According to r2SCAN, Ni8Ru in I4/mmm has a volume of 11.0 Å3/atom.

At the r2SCAN level, Rh₂SnZr in #59 shows a volume of 17.0 Å3/atom.

At the r2SCAN+rVV10 level, CeCl₃F in #12 shows a volume of 23.0 Å3/atom.

At the r2SCAN level, AsCu₂LaSb in #129 shows a volume of 20.3 Å3/atom.

At the r2SCAN level, AuB₅Rh₈ in #12 shows a volume of 11.8 Å3/atom.

According to r2SCAN, SrCaAg2 in P4/mmm has a volume of 27.3 Å3/atom.

At the r2SCAN level, Bi₂Hf₃P₂Zr in #156 shows a volume of 21.4 Å3/atom.

According to r2SCAN+rVV10, C₁₈H₂₀N₄O₆ in #2 has a volume of 8.8 Å3/atom. When it is measured, the volume is 9.21 Å³/atom (100 K, diffraction).

At the r2SCAN level, GdAmV2O8 in I-4m2 shows a volume of 14.0 Å3/atom.

According to r2SCAN+rVV10, Se₁₂V₇ in #12 has a volume of 19.7 Å3/atom.

According to r2SCAN+rVV10, NaLiCu2I4 in I-42m has a volume of 31.4 Å3/atom.

At the r2SCAN level, Cs₄O₅Rb₂Zn₂ in #8 shows a volume of 24.4 Å3/atom.

At the r2SCAN level, Al₃Ta₂Zn in #194 shows a volume of 15.2 Å3/atom.

According to r2SCAN, AlCrW₂ in #71 has a volume of 14.7 Å3/atom.

According to r2SCAN, CoGeMgRu in #216 has a volume of 13.1 Å3/atom.

At the r2SCAN level, Mg₄Pt₄Sc₅ in #87 shows a volume of 19.4 Å3/atom.

According to r2SCAN, Ba2Au4GaSi3 in P-4m2 has a volume of 21.6 Å3/atom.

According to r2SCAN, Fr₂NpO₄ in #139 has a volume of 21.4 Å3/atom.

According to r2SCAN+rVV10, Cl₆Cs₂LaRb in #12 has a volume of 37.5 Å3/atom.

At the r2SCAN+U+rVV10 level, C3H7NNiO7 in P212121 shows a volume of 9.7 Å3/atom. Experimentally, C3H7NNiO7 (P212121) has a volume of 9.93 Å³/atom (293 K, diffraction).

According to r2SCAN, MgRh14Ir in P4/mmm has a volume of 13.8 Å3/atom.

At the r2SCAN level, FeMoPt₄ in #12 shows a volume of 14.8 Å3/atom.

At the r2SCAN level, BBaPd₄ in #62 shows a volume of 17.4 Å3/atom.

According to r2SCAN+rVV10, Cl₂S₇Te in #62 has a volume of 26.3 Å3/atom. When Cl2S7Te (Pnma) is measured, the volume is 26.49 Å³/atom (diffraction).

According to r2SCAN+rVV10, CdLaNaTe₃ in #63 has a volume of 33.6 Å3/atom.

At the r2SCAN level, Na₂PuS₄Sc in #10 shows a volume of 22.0 Å3/atom.

According to r2SCAN+rVV10, Bi₃HfLa in #57 has a volume of 30.1 Å3/atom.

At the r2SCAN level, Zr5AgPb3 in P63/mcm shows a volume of 22.4 Å3/atom.

According to r2SCAN, CaHfNi₄Si₄ in #123 has a volume of 14.2 Å3/atom.

According to r2SCAN, CoNi₅Pt₂ in #12 has a volume of 11.9 Å3/atom.

At the r2SCAN level, TiCoCu in I4mm shows a volume of 12.7 Å3/atom.

At the r2SCAN+rVV10 level, CI₂Zr₂ in #164 shows a volume of 22.9 Å3/atom.